(11-20) Au3AgIn surface (P3m1, #156), 4.6 Å film | DFT-PBE (remark: doubtful) | density of states within about 0.2 eV of the Fermi level: 0.276 states/eV per atom
(101) beta-molybdenum digermanide surface (I4/mmm, #139), 6.2 Å film | DFT (r2SCAN) | density of states within about 0.2 eV of the Fermi level: 0.731 states/eV per atom
cubic strontium stannate (Pm-3m, #221) | rigid-ion Morse (force field) | volume: 13 Å³ per atom [observed: SrSnO3 (Pnma): volume = 13.07 Å³/atom (diffraction)]
SnGeBi2Sb2Te8 (P2, #3) | DFT (r2SCAN) (remark: doubtful: the cell and its end members may not have kept one structure) | energy of mixing from GeBiSbTe4 and SnBiSbTe4 in the P2 structure: 3.474 meV/atom
zirconia, thin film exposing the (101) face, about 15 Å thick, with Se for the outermost O | HSE06@PBE | calculated band gap: 2.4 eV
(11-20) SnGeSeTe surface (R3m, #160), 4.2 Å film | DFT (LDA) | ionization potential: 4.9 eV
(11-20) In2PSb surface (P3m1, #156), 8.7 Å film | DFT (LDA) | ionization potential: 5.1 eV
(11-20) Ga4AlAs5 surface (Cm, #8), 6.0 Å film | DFT (LDA) (remark: doubtful: it includes the strain energy of another functional's geometry) | surface energy: 0.9 J/m²
(10-10) aluminum nitride surface, 10.8 Å film | DFT-PBEsol | electron affinity: 3.0 eV [observed: AlN (P63mc): electron affinity = 1.9 eV]
ScCu2InO4 (C2/m) | DFT-PBEsol | mean electron effective mass: 0.50 electron masses
CoNiCu4 (R-3m, #166), neutral Co-on-Ni antisite, 24-atom cell, from the pure elements | DFT-PBEsol | formation energy: 0.7 eV
(010) Al5P3As2 surface (Imm2, #44), 9.8 Å film | DFT (r2SCAN) | surface energy: 0.9 J/m²
Sb2Se2Te (R3m, #160), 2D sheet, 1 layer | PBE+D3(BJ) (remark: doubtful) | ionization potential: 4.9 eV
(11-20) GaBP2 surface (P3m1, #156), 3.5 Å film | DFT-PBE | calculated smallest direct gap: 1.330 eV
NbWAl6 (P4/mmm) | DFT-PBEsol (remark: doubtful) | density of states within about 0.4 eV of the Fermi level: 0.374 states/eV per atom
Hf4AlGe (I422) | PET-OMat-S (machine-learned potential) | energy of mixing from Hf2Ge and Hf2Al in the I4/mcm structure: -29.78 meV/atom